Calculated properties

At the PBE level, ordered In0.8Ga0.2As (I-4m2, tetragonal) shows a lowest optical-branch frequency at the BZ center (negative for an imaginary mode) of 42.29 1/cm.
At the PBEsol level, AsBrV (Cmmm, orthorhombic) (at p = 2 GPa) shows an a-axis length of 8.526 Å, a unit-cell parameter b of 8.847 Å, a unit-cell parameter c of 3.204 Å, a density of 5.654 g cm⁻³, an average nearest-neighbor distance of 2.426 Å and a shortest Br–neighbor distance in the first coordination shell of 2.451 Å.
At the SevenNet-l3i5 (machine-learned potential) level, B2 rhodium aluminide shows a ΔHf of -1.11 eV per atom. As measured, it has a formation enthalpy of -212.7 kJ/mol, or -1.102 eV/atom (powder, direct synthesis calorimetry).
According to r2SCAN+rVV10, a two-dimensional (2D) nanosheet of ordered Sn0.75Ge0.25O has a calculated smallest valence-to-conduction band gap at the same k-point of 3.126 eV.
According to rSCAN, Al2O6SrTi (R32, rhombohedral) (at p = 2.5 GPa) (remark: doubtful) has an electron band mass of 1.66 mₑ.
At the HSE06@PBE level, ordered Mg0.25Zn0.75S (Pm, monoclinic) (ε_[010] = -1.2%, uniaxial) shows a calculated smallest valence-to-conduction band gap at the same k-point of 3.561 eV. When Mg0.25Zn0.75S (alloy, P63mc) is measured, the band gap is 3.95 eV (film, 300 K, optical transmission).
At the PBE level, δ-WN (P-6m2) shows an atomic volume of 10.3 Å³ per atom. In the lab, it shows a volume of 10.23 Å³/atom (diffraction).
According to MACE-MPA-0+D3(BJ) (machine-learned potential), Al2As3In (C222, orthorhombic) (ε_[010] = +0.8%, uniaxial) has an atomic volume of 24.5 Å³ per atom.
According to r2SCAN+D3(BJ), S5Te3V2W2 (Cm, monoclinic) ((100) plane strained biaxially by -2.4%) has an a-axis length of 26.18 Å, a unit-cell parameter b of 3.236 Å, a unit-cell parameter c of 5.599 Å, a density of 7.154 g cm⁻³, an average nearest-neighbor distance of 2.426 Å and a shortest Te–neighbor distance in the first coordination shell of 2.680 Å.
According to LDA, AuCuSn2 (P-3m1, trigonal) has an average DOS within approximately ±0.2 eV of the Fermi level of 0.323 states/eV per atom.
At the HSE06@PBE level, CaCdISb (Pmm2, orthorhombic) (at p = 1 GPa) shows a calculated electronic band gap of 1.78 eV.
At the PBEsol level, tetragonal BaTiO3 (P4mm) (+1.5% biaxial strain in the (001) plane) shows a lowest optical-branch frequency at the BZ center (negative for an imaginary mode) of -212.8 1/cm, an average ε∞ of 6.475 and a static refractive index n(0) averaged over directions of 2.545. Measurements on unstrained BaTiO3 (P4mm) find an electronic permittivity of 5.76 (square of refractive index) and a refractive index of 2.39 (single crystal, wavelength not explicitly stated).
At the PET-MAD-S 1.6 (machine-learned potential) level, HgP6Sn3Zn2 (P-4m2, tetragonal) (remark: without LO-TO splitting) shows an ω_max(Γ) of 348 1/cm.
According to PBE, CoIr7Sc4 (C2/m, monoclinic) (ε_[001] = +0.8%, uniaxial) has an average DOS within approximately ±0.4 eV of the Fermi level of 0.849 states/eV per atom.
According to PBE, HfN3RuTi (P3m1, trigonal) has a ΔHf of -0.91 eV per atom.
According to MACE-MPA-0 (machine-learned potential), BaLaBiI8 (C2) (remark: without LO-TO splitting) has an ω_max(Γ) of 115 1/cm.
At the r2SCAN level, Ag2Cu3InSn2 (Pm) (-1% biaxial strain in the (100) plane) shows an atomic volume of 17.8 Å³ per atom.
At the r2SCAN level, Cr8K2O17Rb (Cm, monoclinic) shows a largest atomic spin magnetic moment of 2.620 Bohr magnetons.
At the rev-vdW-DF2 level, 2H-MoTe2 (P63/mmc) (remark: without LO-TO splitting) shows an ω_max(Γ) of 285 1/cm. In experiments on it, the highest zone-centre phonon is 290 cm⁻¹ (micro-Raman).
At the PET-OMat-S (machine-learned potential) level, PbZrO3 (lead zirconate) (Amm2, orthorhombic) ((001) plane strained biaxially by -3%) shows an atomic volume of 14.5 Å³ per atom. In the lab, unstrained PbZrO3 (Amm2) shows a volume of 14.36 Å³/atom (diffraction).
According to PBEsol, AsBaNi2P (I4mm, tetragonal) ((001) plane strained biaxially by -0.5%) has a lattice strain perpendicular to the (001) planes of 0.698 %.
According to MACE-MPA-0 (machine-learned potential), CoGd2MnPb2 (P-4m2, tetragonal) has a bulk modulus K of 58 GPa.
According to MACE-MPA-0 (machine-learned potential), CoHf4Ir3Sb4 (P-43m, cubic) (ε_[111] = +3%, uniaxial) has a strain-induced change in total energy of 10.07 meV/atom and a stress along the uniaxial loading direction (positive for tension) of 5.375 GPa.
According to PBEsol, AuCoFe3Pd (Amm2, orthorhombic) (remark: doubtful) has a spin polarization ratio near the Fermi energy of -54.26 %.
According to TASK, HfO6SnSr2 (P4/mmm, tetragonal) (at p = 12 GPa) has a calculated smallest valence-to-conduction band gap at the same k-point of 6.668 eV.
At the PBEsol level, BaCaTi2O6 (P4/mmm) (+0.5% biaxial strain in the (001) plane) shows a strain-induced change in total energy of 0.720 meV/atom and a direction-averaged in-plane stress σip (positive for tension) of 1.871 GPa.
According to rVV10, a two-dimensional (2D) nanosheet of GeS2Sb2Te2 (in-plane strain: -1.6%, biaxial) (remark: doubtful) has an IP of 6.29 eV.
At the PBE0 level, Ca2NH (calcium nitride hydride) (P-3m1, trigonal) (ε_[0001] = -3%, uniaxial) shows a calculated electronic band gap of 3.13 eV.
At the PBEsol level, NaAuRe2O8 (I-4) (at 1.5 GPa) (remark: doubtful) shows a hole effective mass mh* harmonically averaged over directions of 4.071 mₑ.
According to PBE, α-quartz silica (P3221, trigonal) ((0001) plane strained biaxially by +3%) has an a-axis length of 5.180 Å, a unit-cell parameter c of 5.482 Å, a density of 2.349 g cm⁻³, an average nearest-neighbor distance of 1.627 Å, a shortest O–neighbor distance in the first coordination shell of 1.627 Å and a d_max from O to its first coordination shell of 1.628 Å. In the lab, unstrained SiO2 (quartz, P3121) shows a = 4.916, c = 5.405 Å. In the lab, unstrained SiO2 (α-quartz, P3121) shows a density of 2.655 g/cm³.
According to PBEsol, Ge2MoSi2W (Cm, monoclinic) (+2% biaxial (001) strain at constant perpendicular cell length) has an average nearest-neighbor distance of 2.632 Å, a shortest W–neighbor distance in the first coordination shell of 2.593 Å and a d_max from W to its first coordination shell of 2.783 Å.
At the LDA level, MoReS4 (Cm) shows a calculated electronic band gap of 0.00 eV.